Computed values

The (100) face of InAgAuPd (I-4m2, no. 119) (8.3 Å thick film) was studied in r²SCAN, where its calculated band gap equals 0.00 eV.
A film with its surfaces parallel to the (100) planes of Ni5Rh4 (~8 Å thick ({110} of the parent cubic lattice), outermost Ni replaced by Pt) was studied in HSE, where its calculated band gap equals 0.00 eV.
Within HSE06+D3, an ultrathin sheet of ordered ReSe0.5Te1.5 (P-1, no. 2) (2-layer) is found to have a calculated band gap of 1.31 eV.
Within HSE, the (100) surface of ZrTiO4 (P-421m) (4.7 Å film) is found to have a calculated band gap of 5.27 eV. In the lab, bulk ZrTiO4 (alloy, Pbcn) shows a band gap of 3.65 eV (diffuse reflectance at room temperature).
The (11-20) surface of LaPdAuAg (R3m) (11.5 Å film) was studied in r²SCAN, where its calculated band gap equals 0.00 eV.
The (11-20) face of GaRhSr2 (R3m, no. 160) (6.4 Å thick film) was studied in r2SCAN+D3(BJ), where its calculated band gap equals 0.00 eV.
HgCsFCl2 (P2_1/m, no. 11) was studied in sX-LDA, where its calculated band gap equals 3.68 eV.
Within HSE06+D3(BJ), Pt4HfS4Se6 (Cm, no. 8) is found to have a calculated band gap of 0.95 eV.
Within LDA, GaSF (R3m, no. 160) is found to have a calculated band gap of 3.09 eV.
gamma-iron disilicide was studied in WC, where its calculated band gap equals 0.00 eV. In experiments on FeSi2 (β, Cmce), the band gap is 0.89 eV (direct, optical absorption).
Within r²SCAN, Ga3Cu12Ge (Fmm2, no. 42) is found to have a calculated band gap of 0.00 eV.
Within LDA, an ultrathin sheet of NbSe2IBr (P-1, no. 2) (1-layer slab) is found to have a calculated band gap of 1.03 eV.
Within r²SCAN, the (110) face of VTiTa3C5 (I4mm, no. 107) (6.6 Å thick film) is found to have a calculated band gap of 0.00 eV.
Within v2-sregTM, the (010) surface of CuMoO4-III (P-1) (14.5 Å film) (remark: not the ground state) is found to have a calculated band gap of 0.46 eV.
The (110) face of FeCo (Pm-3m, no. 221) (7.9 Å thick film) was studied in HSE, where its calculated band gap equals 0.00 eV. Experiment gives bulk FeCo (phase not stated) a band gap of 0 eV (metallic, no gap).
The (100) face of LiFrPo (P4/nmm, no. 129) (12.9 Å thick film) was studied in HSE, where its calculated band gap equals 1.87 eV.
Within r2SCAN+SOC, Cu2SrBaSi2 (P-3m1, no. 164) is found to have a calculated band gap of 0.00 eV.
TiCs2F4Cl2 (C2/m, no. 12) was studied in HISS+SOC, where its calculated band gap equals 5.62 eV.
ordered Mn3Si0.25Ge0.75 (Pm-3m, no. 221) was studied in HSE, where its calculated band gap equals 0.00 eV.
Within r²SCAN, the (100) face of Ga5NAs4 (Imm2, no. 44) (3.8 Å thick film) is found to have a calculated band gap of 2.20 eV.
YScVAsO8 (I-4m2) was studied in HSE, where its calculated band gap equals 5.09 eV.
Ni4Pt5Fe4 (I4/m, no. 87) was studied in GGA-PBEsol, where its calculated band gap equals 0.00 eV.
The (10-10) face of Al6CoGe2 (P-62m, no. 189) (23.0 Å thick film) was studied in SOGGA, where its calculated band gap equals 0.00 eV.
The (110) face of GaAg8 (I4/mmm, no. 139) (12.1 Å thick film) was studied in HSE12s, where its calculated band gap equals 0.00 eV.
Within LDA, La2MgCa (P4/mmm, no. 123) is found to have a calculated band gap of 0.00 eV.
The (010) face of Ga2In2La3 (C2/m, no. 12) (6.2 Å thick film) was studied in HSE12, where its calculated band gap equals 0.00 eV.
The (100) face of AlGa3Sc2N6 (C2/m, no. 12) (13.6 Å thick film) was studied in HSE, where its calculated band gap equals 2.15 eV.
The (10-10) face of V3Ag2S6Se (P-62m, no. 189) (4.7 Å thick film) was studied in HSE, where its calculated band gap equals 0.00 eV.
The (010) face of CoNbP (Pnma, no. 62) (7.1 Å thick film) was studied in vdW-DF-cx, where its calculated band gap equals 0.00 eV.
The (100) face of GaPtBa (P4/nmm, no. 129) (9.3 Å thick film) was studied in HSE, where its calculated band gap equals 0.00 eV.
K4RbCsO2Cl2 (P4/m, no. 83) was studied in SCAN0, where its calculated band gap equals 2.66 eV.
Within vdW-DF-cx, an ultrathin sheet of ScSbSe3 (P2_1/m, no. 11) (1-layer slab) is found to have a calculated band gap of 0.73 eV.